Formula & Space group & Case & Method & Remark & Result & experiment \\
\hline
vanadium pentasulfide & P2$_1$/m & +0.5% [010] uniaxial strain & r2SCAN+D3(BJ) & - & a 7.487 angstrom; b-axis length 4.488 angstrom; c-axis lattice parameter 8.353 angstrom; volumetric mass density 3.104 g/cc; avg. NN distance r$_{NN}$ 2.154 angstrom; shortest bond length from V to its first coordination sphere 2.027 angstrom & unstrained V2S5 (phase not stated): density = 3 g/cm³ (288 to 298 K) \\
Zn$_2$Ta & Fd$\bar{3}$m & - & HSE06 & - & B$_0$ 159 GPa & - \\
Mo$_5$Ta$_3$ & Imm2 & pressure: 8 GPa & r²SCAN & - & a 3.168 angstrom; b-axis length 4.473 angstrom; c-axis lattice parameter 17.95 angstrom; volumetric mass density 13.35 g/cc; avg. NN distance r$_{NN}$ 2.709 angstrom; shortest bond length from Ta to its first coordination sphere 2.695 angstrom & - \\
Ru$_6$WTa$_5$ & Immm & - & rev-vdW-DF2 & - & N(E) within ~0.4 eV of E$_F$ 0.541 states/eV per atom & - \\
WAsBi & I4/mmm & - & LDA & - & N(E) within ~0.2 eV of E$_F$ 0.716 states/eV per atom & - \\
GaAuZr & P$\bar{6}$m2 & - & PBEsol & - & B$_0$ 141 GPa & - \\
CaPb3Ge2O8 & C2 & +1% uniaxial strain along [010] & PBEsol & doubtful & reciprocal of the direction-averaged inverse hole effective mass 1.175 m_0 & - \\
Pt$_3$NbS$_8$ & P$\bar{3}$m1 & (0001) in-plane biaxial strain of +2.4% & r2SCAN+D3(BJ) & - & cell volume per atom 19.2 Å^3/atom & - \\
Pb$_7$Se$_3$Te$_4$ & R$\bar{3}$m & R$\bar{3}$m site ordering, fraction of unlike pairs = 14% & MS2 & doubtful: it includes the strain energy of another functional's geometry & total energy with respect to the R3m-ordered phase 0.213 meV/atom & - \\
PbBa$_2$Te$_3$ & P$\bar{3}$m1 & - & rVV10 & doubtful: it includes the strain energy of another functional's geometry & formation energy per atom -1.33 eV atom⁻¹ & - \\
V$_2$TaTiO$_6$ & R3 & - & PBEsol & doubtful & formation energy per atom -2.55 eV atom⁻¹ & - \\
Zn$_3$Se$_2$Te & I$\bar{4}$m2 & +3% [100] uniaxial strain & WC+SOC & - & electron effective mass m* 0.06 m_0 & - \\
C$_{12}$H$_{12}$Br$_4$CuN$_2$ & P$\bar{1}$ & in the C$_{12}$H$_{12}$Cl$_4$CuN$_2$ lattice & r2SCAN+D3(BJ) & doubtful: a missing or small moment may come from starting with too little spin, or none & N(E) within ~0.4 eV of E$_F$ 0.083 states/eV per atom & - \\
C$_{14}$H$_{14}$N$_4$O$_4$ & P$\bar{1}$ & pressure: 2 GPa & HSE06+D3 & - & cell volume per atom 8.5 Å^3/atom & C14H14N4O4 (P-1) at ambient pressure: volume = 9.93 Å³/atom (298 K, diffraction) \\
FePt6Ni & P4/mmm & +4.5% biaxial strain in the (001) plane, other dimensions held & PBEsol & - & N(E) within ~0.4 eV of E$_F$ 1.354 states/eV per atom; spin polarization near the Fermi level -19.35 %; maximum local spin moment 3.298 μ_B; elastic strain energy 87.58 meV/atom; average in-plane stress (tensile positive) 19.58 GPa & - \\
C$_3$H$_5$As$_3$O$_8$ & Cmc2$_1$ & - & r2SCAN+D3(BJ) & - & formation energy per atom -0.62 eV atom⁻¹ & - \\